Simulation summary

Compound  Space group  System  Theory  Result  observed
tetragonal Ti2Ga5  P4/mbm, No. 127  (210) facet  r2SCAN  surface energy 1.41 J m-2  -
trigonal HfAl4C4  P-3m1, No. 164  interstitial neon (Ne_i)  r2SCAN  Ne binding energy (one added atom) -4.19 eV; lattice volume expansion due to a single neon interstitial 8.9 Å3; change in the cell's net magnetic moment due to a single neon interstitial 0.00 μ_B  -
PtSnSe  P213  neutral Se vacancy, Se-rich  r²SCAN+rVV10  defect formation energy 3.27 eV  -
HgSb2O6  P-31m  -  r2SCAN  calculated smallest direct band-gap energy Eg,dir 1.85 eV  -
Zr2CuGe4  Cmcm  (111) surface  r2SCAN  E_vac − EF 4.23 eV  -
beta-manganese pyrovanadate  -  -  r²SCAN+U+rVV10  magnetic moment 0.91 Bohr magnetons per atom  -
orthorhombic CaCuAs2  Pnma, No. 62  -  r2SCAN  magnetic moment 0.00 Bohr magnetons per atom  -
higher manganese silicide Mn4Si7  -  -  r2SCAN  largest site-resolved magnetic moment 0.67 μ_B; magnetic polarization J 0.00 T  -
monoclinic silver vanadium phosphorus oxide  C2/m, No. 12  (201) facet  r2SCAN  surface energy 0.29 J m-2  -
Zr2Co3Ga  P63/mmc  (10-11) surface  r2SCAN  E_vac − EF 3.53 eV  -
dreyerite (bismuth vanadate)  -  -  DD-r²SCANH with spin-orbit coupling  calculated energy band gap 3.96 eV  -
tetragonal CuCd2GaTe4  I-42m, No. 121  -  HSE06  calculated smallest direct band-gap energy Eg,dir 1.33 eV  -
hexagonal elpasolite Cs2NaGaF6  -  -  r²SCAN+rVV10  formation energy from the elements -3.13 eV atom⁻¹  -
orthorhombic TiSe5  Cmcm, No. 63  -  rev-vdW-DF2  atomic volume 24.2 A^3/atom  -
monoclinic HoTa3O9  P2_1/m, No. 11  gap: HSE06, wavelength: 589, thickness: 500  r²SCAN with independent particles and HSE06's gap  spread of the absorption onset energy E_onset between polarisations 0.19 eV; absorption coefficient at 589 nm 0.00 per μm; photovoltaic efficiency limit for an absorber thickness of 500 nm 0.0 %; independent-particle electronic dielectric constant 4.53; Abbe value 30.5  -
tetragonal LaNi2GeSb  P4/nmm, No. 129  (112) facet, no spin  r2SCAN  E_vac − EF 3.85 eV  -
tetragonal Cu2InGaTe4  I-4, No. 82  -  HSE06+D3  calculated energy band gap 1.42 eV  Cu2InGaTe4 (alloy, I-42d): band gap = 1.27 eV (film, optical absorption)
monoclinic hafnium pyrophosphate  P2_1/c, No. 14  -  r2SCAN  magnetic moment 0.00 Bohr magnetons per atom  -
Tl2ZnF4  I4/mmm  -  r²SCAN+rVV10  mass per unit volume 7.99 g cm⁻³; E_compound − E_competing phases 0 meV/atom; E_coh per atom 3.66 eV atom⁻¹  -
Cu2ZnSiTeSe3  Cm  -  the study of doping limits (r²SCAN, against HSE06's band edges)  n-type doping limit below the CBM 0.94 eV; p-type pinning energy relative to the VBM -0.10 eV  -
cubic HfNb2Mo  Fm-3m, No. 225  -  r2SCAN  mass per unit volume 10.60 g cm⁻³; E_compound − E_competing phases 132 meV/atom; E_coh per atom 6.16 eV atom⁻¹; DOS at EF 1.43 per eV per atom  -
tetragonal NaInTe2  I4/mcm, No. 140  -  HSE06  formation energy from the elements -0.71 eV atom⁻¹  -
monoclinic Ag2CdGeS4  Pc, No. 7  -  HSE06  calculated smallest direct band-gap energy Eg,dir 2.04 eV; calculated band gap with SOC 2.03 eV  Ag2CdGeS4 (Pna21): optical gap = 2.32 eV (at an unstated temperature, by diffuse reflectance spectroscopy); Ag2CdGeS4 (Pna21): band gap = 2.32 eV (UV/vis/NIR diffuse reflectance)
tetragonal barium tungstate  -  -  HSE06  calculated energy band gap 6.30 eV  -